H2Ca2O3 (space group P-3m1), +1.6% uniaxial strain along [11-20] | rev-vdW-DF2 | electron effective mass 0.52 mₑ
Co3CuInSn (space group P3m1) | SevenNet-l3i5 (machine-learned potential) (remark: without LO-TO splitting) | top zone-centre optical mode 230 1/cm
Cu2CdHfSe4 (space group I-42m), ε_[001] = +1%, uniaxial | HSE06 hybrid DFT | computed band gap Eg 2.04 eV
ZrSnS4 (space group C2/m) | r2SCAN+rVV10 (remark: doubtful: it includes the strain energy of another functional's geometry) | formation energy from the elements -1.16 eV atom⁻¹
neptunium(IV) bromide (space group I41/amd) | DFT (PBEsol) | maximum spin magnetic moment on a single atom 3.082 μ_B
Pb2H3Cl (space group P-3m1), in the Pb2H3Br lattice | HSE06 hybrid DFT | computed lowest direct band-gap energy E_dir 2.555 eV | median of the optical transition energies 4.802 eV
La2Pt3In3 (space group Amm2) | r2SCAN meta-GGA | ρ_calc 10.73 g/cm3 | mean nearest-neighbour (NN) spacing 2.897 Å | unit-cell edge length a 4.616 Å | b 6.264 Å | lattice parameter c 12.93 Å | mean radius of the first coordination shell around the indium site 3.006 Å
PtFe15 (space group Pm-3m), ε_[001] = +0.5%, uniaxial | DFT (PBEsol) | net magnetic moment μ 2.22 μB/atom
Sr2ZrHfO6 (space group C2/m) | DFT (PBEsol) | θD^el 496.4 K
PdAg2Se (space group Cmcm) | r2SCAN meta-GGA | formation energy from the elements -0.16 eV atom⁻¹
anticotunnite dilithium oxide, +3% (100) biaxial strain | r2SCAN meta-GGA | mean atomic volume 7.9 Å^3/atom; vs measured: unstrained Li2O (Fm-3m): volume 8.22 Å³/atom (diffraction)
Cd4Hg3S6Se (space group R3m) | PET-OMat-S+D3(BJ) (machine-learned potential) | elastic stiffness c44 13.34 GPa | Hill-averaged Poisson ratio 0.372 | longitudinal wave speed cL in a polycrystal 3.573 km/s | transverse acoustic velocity vT in polycrystalline form 1.611 km/s | θD^el 182.6 K
TiFe2Sn (space group P4/mmm) | MACE-MPA-0 (machine-learned potential) | lowest zone-center optical phonon frequency (negative if imaginary) 145.9 1/cm
potassium monouranate (space group Cmmm) | HSE06 hybrid DFT | computed lowest direct band-gap energy E_dir 4.069 eV
AlB2-type ZrB2 (space group P6/mmm), +2% uniaxial strain along [0001] | SevenNet-l3i5 (machine-learned potential) | strain energy 4.558 meV/atom | uniaxial stress σ (positive in tension) 6.965 GPa
Gd2BiO2 (space group I4/mmm), -2% biaxial strain in the (001) plane | r2SCAN meta-GGA | DOS within ~0.2 eV of EF 0.121 states/eV per atom | spin polarization near the Fermi level -3.38 % | maximum spin magnetic moment on a single atom 6.907 μ_B | strain energy 9.696 meV/atom | ⟨σ∥⟩ (tension positive) -3.854 GPa
nevskite (bismuth monoselenide) (space group P-3m1) | GFN1-xTB (tight binding) | mean atomic volume 26.7 Å^3/atom; vs measured: BiSe (Fm-3m): volume 26.87 Å³/atom (diffraction)
Ru7Mo3 (space group P-6m2) | PET-OMat-S (machine-learned potential) | lowest zone-center optical phonon frequency (negative if imaginary) 46.01 1/cm
chalcopyrite ZnGeP2 (space group I-42d), +2% uniaxial strain along [110] | HSE06 hybrid DFT | computed lowest direct band-gap energy E_dir 1.919 eV | strain energy 3.301 meV/atom | uniaxial stress σ (positive in tension) 2.609 GPa; vs measured: unstrained ZnGeP2 (chalcopyrite, I-42d): smallest direct gap 2.34 eV (298 K, at Gamma)
RhCu3 (space group I4/mmm) | r2SCAN meta-GGA | mean atomic volume 12.2 Å^3/atom
Nb2TaVGe2 (space group Immm), in the Zr2TaVGe2 lattice | r2SCAN meta-GGA | θD^el 317.4 K
tetramanganese nitride (space group Pm-3m) | DFT (PBEsol) (remark: doubtful) | unit-cell edge length a 3.689 Å | ρ_calc 7.732 g/cm3 | mean nearest-neighbour (NN) spacing 1.997 Å | minimum distance from Mn to its nearest neighbors 1.845 Å | maximum distance from Mn to its first-shell neighbors 2.609 Å; vs measured: a = 3.867 Å (diffraction), density 6.789 g/cm³ (X-ray density)
TiZr3S4Se4 (space group P3m1), ε_[1-100] = -1%, uniaxial | rev-vdW-DF2 | strain energy 0.883 meV/atom | uniaxial stress σ (positive in tension) -1.099 GPa
Al3Co (space group Immm) | RPA@PBEsol (remark: doubtful: it includes the strain energy of another functional's geometry) | formation energy from the elements -0.25 eV atom⁻¹; vs measured: Al3Co (phase not stated): formation enthalpy -36.4 kcal/mol (298 K)
HfTiRhAu3 (space group P4mm) | SCAN | computed band gap Eg 0.00 eV
Ru12Al2In (space group I4/m) | DFT (PBEsol) (remark: doubtful: the average over energy may be far from the value at the Fermi level itself, and can even change the other way) | DOS within ~0.4 eV of EF 1.150 states/eV per atom
scheelite-type barium molybdate(VI), +3% (001) biaxial strain | PET-OMat-S (machine-learned potential) | strain energy 8.195 meV/atom | ⟨σ∥⟩ (tension positive) 2.380 GPa
ZnTeSe4 (space group P2/c) | PET-OMAD-S (machine-learned potential) | modulus of rigidity (Hill average) 7.81 GPa | isotropic Young's modulus in the Voigt–Reuss–Hill (VRH) scheme 21.04 GPa | Hill-averaged Poisson ratio 0.347 | longitudinal wave speed cL in a polycrystal 2.517 km/s | transverse acoustic velocity vT in polycrystalline form 1.218 km/s | θD^el 136.2 K
HgF (space group I4/mmm) | r2SCAN+D3(BJ) (remark: without LO-TO splitting) | top zone-centre optical mode 337 1/cm
PbSiGe2 (space group Amm2), -0.8% uniaxial strain along [100] | r2SCAN meta-GGA | DOS within ~0.2 eV of EF 0.064 states/eV per atom | strain energy 0.553 meV/atom | uniaxial stress σ (positive in tension) -0.812 GPa
Na2BeGeSb2 (space group P3m1) | r2SCAN meta-GGA | mean atomic volume 25.8 Å^3/atom
iron monosulfide (space group P-6m2), at 6 GPa | HSE06 hybrid DFT (remark: not the ground state) | net magnetic moment μ 1.89 μB/atom